Calculations on half-Heusler ZrNiGe [F-43m] (-1.5% biaxial strain in the (001) plane) with PBEsol yield a volume of 16.1 Å³ per atom.

Calculations on α-FeSi₂ (under uniaxial strain of +1% in the [001] direction) with LAK yield a volume of 12.5 Å³ per atom. Experimentally, unstrained FeSi2 (P4/mmm) has a volume of 12.47 Å³/atom (diffraction).

Calculations on tetragonal CdBeGe₂P₄ [I4̄] with PBEsol yield a volume of 19.6 Å³ per atom.

Calculations on orthorhombic Y₂GeO₅ [Cmc2₁] with PBEsol yield a volume of 13.2 Å³ per atom. In experiments on Y2GeO5 (C2/c), the volume is 14.09 Å³/atom (300 K, diffraction).

Calculations on rhombohedral InAl₇As₅Bi₃ [R3m] with PET-OMat-S+D3(BJ) (machine-learned potential) yield a volume of 26.8 Å³ per atom.

With HSE06, we obtain for monoclinic BiCu₃Te₄ [C2/m] a volume of 25.1 Å³ per atom.

Calculations on tetragonal NiW₂Si [P4/mmm] with PBEsol yield a volume of 13.6 Å³ per atom.

Calculations on PbSn2Te3 [P-3m1] with PBEsol yield a volume of 31.9 Å³ per atom.

With HSE06, we obtain for tetragonal PdTi₂Sb₃ [P4̄m2] a volume of 20.0 Å³ per atom.

With LDA, we obtain for tetragonal Ga₄Mg [I4/m] a volume of 17.7 Å³ per atom.

Calculations on Mg2BeSe3 [Cc] with MACE-MPA-0 (machine-learned potential) yield a volume of 23.6 Å³ per atom.

Calculations on 1T-PtS₂ ((101̄0) plane strained biaxially by -1.5%) with LDA yield a volume of 16.4 Å³ per atom. In the lab, unstrained PtS2 (P-3m1) shows a volume of 18.26 Å³/atom (diffraction).

With r2SCAN, we obtain for orthorhombic Hf₄N [Cmmm] a volume of 18.5 Å³ per atom.

Calculations on rhombohedral YCaSeS [R3m] with MACE-MPA-0 (machine-learned potential) yield a volume of 23.5 Å³ per atom.

Calculations on cubic SnS₂ [Fd3̄m] with mBEEF yield a volume of 24.1 Å³ per atom.

With rev-vdW-DF2, we obtain for tetragonal CdTe [P4₂/mnm] a volume of 38.0 Å³ per atom. Experimentally, CdTe (F-43m) has a volume of 34.01 Å³/atom (diffraction).